First-principles data

crystal	space group	case	theory	remark	result	experimental value
Zn3MgSeTe3	Cm	(010) slab, 4.3 Å film	r²SCAN+D3(BJ)	doubtful: it includes the strain energy of another functional's geometry	surface energy γ 0.36 J/m^2	-
RbKNaSb	P-3m1	-	MACE-MPA-0 (machine-learned potential)	without LO-TO splitting	maximum zone-center phonon frequency (no LO-TO splitting) 144 cm^-1	-
intermetallic CoPt2	I4/mmm	(110) slab, 3.8 Å film	r2SCAN meta-GGA	-	work function φ 5.33 eV	-
HgCN2	P21/c	Sb substituting for Hg, 1 in 8	rVV10	doubtful: a label or description may not fit the structure that was computed	mean dopant–neighbour distance over the 2 closest atoms 2.243 angstrom	-
intermetallic ZrTiSn	I4/mmm	(100) slab, 7.9 Å film	DFT (PBEsol)	-	electronic DOS in a window of about ±0.2 eV centered on the Fermi energy 1.141 states/eV per atom; near-E_F spin polarization -0.04 %; largest local spin magnetic moment μ_spin 0.903 Bohr magnetons	-
Ca6TaO8 (calcium tantalum oxide)	I4/mmm	P_O defect (6-fold site), 1 in 16	SevenNet-0 (machine-learned potential)	-	substitutional energy 4.61 eV	-
intermetallic SrCaZn2Sn2	P3m1	(11-20) slab, 7.0 Å film	vdW-DF2	-	electronic DOS in a window of about ±0.2 eV centered on the Fermi energy 0.387 states/eV per atom	-
intermetallic Ti3Pd5	P4/mmm	-	HSE06 hybrid DFT	-	electronic DOS in a window of about ±0.4 eV centered on the Fermi energy 0.460 states/eV per atom	-
cubic ZnS	-	Te_S defect, 1 in 16	HSE06 hybrid DFT	-	calculated max. energy gap near E_F 3.079 eV; calculated HOMO-LUMO gap 3.079 eV	undoped ZnS (sphalerite, F-43m): band gap = 3.7 eV (0 K)
TlPO3	P21/c	-	HSE06 hybrid DFT	-	volume per atom 17.3 Å3/atom	-
V	Fd-3m	(001) surface, 8.0 Å film	AM05	doubtful: it includes the strain energy of another functional's geometry	surface energy γ 3.13 J/m^2	V (bcc, Im-3m): mean surface energy = 2.5 J/m²
intermetallic ScRh6Ga5	Cmmm	(010) slab, 19.2 Å film	r²SCAN+SOC	-	electronic DOS in a window of about ±0.2 eV centered on the Fermi energy 0.323 states/eV per atom	-
CuBC4N4	P-43m	Ga_Cu defect, 1 in 4	TASK	-	net magnetic moment of the simulation cell (spin only) 1.998 Bohr magnetons; largest local spin magnetic moment μ_spin 0.165 Bohr magnetons	-
Mn3Ge (manganese germanide)	Pm-3m	-	r2SCAN meta-GGA	-	electronic DOS in a window of about ±0.2 eV centered on the Fermi energy 0.610 states/eV per atom; average Fermi velocity 2.892 10⁵ m/s; near-E_F spin polarization -42.54 %; largest local spin magnetic moment μ_spin 3.245 Bohr magnetons	Mn3Ge (P63/mmc): ordered moment = 2.5 μB (for Mn, roughly, at 100 K, by neutron diffraction, on a powder)
intermetallic LaZrPd2	P4/mmm	-	TM	doubtful: it includes the strain energy of another functional's geometry	formation energy -0.59 eV atom⁻¹	-
Ba3TiFe2O9	P-3m1	neutral Li interstitial, 30-atom cell	PBEsol+SOC	doubtful: the moment doesn't fit the electron count, so bands are partly filled on this k-mesh	net magnetic moment of the simulation cell (spin only) 15.6 Bohr magnetons; largest local spin magnetic moment μ_spin 3.115 Bohr magnetons; maximum absolute site-resolved orbital moment m_orb 0.030 Bohr magnetons	-
intermetallic Mn5Ga6	Immm	-	HSE06 hybrid DFT	-	electronic DOS in a window of about ±0.4 eV centered on the Fermi energy 0.326 states/eV per atom; near-E_F spin polarization -31.36 %; largest local spin magnetic moment μ_spin 3.851 Bohr magnetons	-
Ga2In2S5Se	C2	-	PET-OMat-S (machine-learned potential)	-	formation energy -0.46 eV atom⁻¹	-
Mg3Rb2GeP4	C222	He_i^{0} defect, 30-atom cell, from the pure elements	AM05	doubtful: it includes the strain energy of another functional's geometry	energy of formation 0.51 eV	-
Ag2S (silver sulfide)	P212121	-	r2SCAN meta-GGA	-	a 4.335 angstrom; b-axis lattice constant 6.915 angstrom; unit-cell edge length c 7.322 angstrom; mass density 7.499 g/cm^3; avg. NN distance r_NN 2.575 angstrom; min. internuclear distance 2.555 angstrom	Ag2S (acanthite/argentite): density = 7.248 g/cm³
Al2GaN2As	P3m1	Cd_Al defect (site 3 of 4), 1 in 16	optB86b-vdW	-	electronic DOS in a window of about ±0.4 eV centered on the Fermi energy 0.082 states/eV per atom	-
intermetallic Mn2FePtNi2	P4mm	(110) slab, 5.8 Å film	r2SCAN meta-GGA	-	surface energy γ 2.01 J/m^2	-
intermetallic Li10ZnAgCu2	C2	-	r²SCAN+D3(BJ)	-	electronic DOS in a window of about ±0.4 eV centered on the Fermi energy 0.328 states/eV per atom; mixing energy relative to Li5AgCu and Li5ZnCu in the Imm2 structure -4.873 meV/atom	-
PtPd3Sb	C2/m	-	HSE12	-	electronic DOS in a window of about ±0.4 eV centered on the Fermi energy 0.361 states/eV per atom	-
intermetallic Ca2PdIn	P4/mmm	(110) slab, 7.4 Å film	DFT (PBEsol)	-	surface energy γ 0.82 J/m^2	-
SnAs (tin arsenide)	I4mm	-	r²SCAN+rVV10	-	electronic DOS in a window of about ±0.2 eV centered on the Fermi energy 0.248 states/eV per atom; average Fermi velocity 14.10 10⁵ m/s	-
CsHg2GaSe4	I222	(001) surface, 13.7 Å film	DFT (PBEsol)	-	EA 4.09 eV	-
intermetallic Pd2AuSn4	C2/m	(110) slab, 3.7 Å film	DFT (PBEsol)	-	surface energy γ 0.76 J/m^2	-
Ti6VSb2 (titanium vanadium antimonide)	P-62m	N_i^{0} defect, 27-atom cell, from the pure elements	SCAN+rVV10	doubtful: it includes the strain energy of another functional's geometry	energy of formation -3.18 eV	-
In2Al5GeSb6	P1	far pair	DFT (PBEsol)	doubtful: the cells may differ in a second way, such as a distortion that only some of them made, so their differences needn't come from the stated change	calculated max. energy gap near E_F 0.770 eV	-
CaCuPtGe2	I-4m2	(100) surface, 4.2 Å film	HSE06 hybrid DFT	doubtful: it includes the strain energy of another functional's geometry	surface energy γ 0.88 J/m^2	-
V5Mo3	P4/mmm	(110) surface, 8.5 Å film	r²SCAN+rVV10	-	work function φ 4.78 eV	-